Calculations on Nd5AsSe4 (space group Immm) with r²SCAN yield an average volume per atom of 26.8 Å³ per atom.
Calculations on ZnGaSnSb3 (space group Imm2) with r²SCAN yield an average volume per atom of 30.7 Å³ per atom.
Calculations on LiPt8P2 (space group C2/m) with r²SCAN yield an average volume per atom of 15.8 Å³ per atom.
With optB86b-vdW, we obtain for Hf2Te (space group P6_3/mmc) an average volume per atom of 23.2 Å³ per atom.
With r²SCAN, we obtain for CeTiGe3 (space group P6_3/mmc) an average volume per atom of 19.9 Å³ per atom.
With GGA-PBEsol, we obtain for LaRu2Si2 (space group I4/mmm) an average volume per atom of 17.4 Å³ per atom.
With optB88-vdW, we obtain for AlSiTe3 (space group P-31m) an average volume per atom of 29.7 Å³ per atom.
When Li2B2S5 (Cmcm) is measured, the volume is 19.45 Å³/atom (diffraction). With r2SCAN+rVV10, we obtain for Li2B2S5 (space group Cmcm) an average volume per atom of 19.2 Å³ per atom.
Calculations on ScGaO3 (space group Pna2_1) with r²SCAN yield an average volume per atom of 11.3 Å³ per atom.
As measured, Li2O (Fm-3m) has a volume of 8.19 Å³/atom (diffraction). Calculations on lithium oxide (Li2O) (space group Fm-3m) with HSE yield an average volume per atom of 7.9 Å³ per atom.
With r²SCAN, we obtain for Fe5Ni3 (space group P4/mmm) an average volume per atom of 11.4 Å³ per atom.
Calculations on TiTa3 (space group Immm) with r²SCAN yield an average volume per atom of 17.8 Å³ per atom.
Calculations on ZrTeSe (space group P2_1/m) with HSE yield an average volume per atom of 31.5 Å³ per atom.
Experiment gives MgPt3 (P4/mmm) a volume of 14.00 Å³/atom (diffraction). Calculations on Cu3Au-type MgPt3 with r²SCAN yield an average volume per atom of 15.1 Å³ per atom.
With r²SCAN, we obtain for Ag8Au3 (space group C2/m) an average volume per atom of 17.3 Å³ per atom.
Calculations on Rb2KCrCl6 (space group Fm-3m) with HSE yield an average volume per atom of 30.1 Å³ per atom.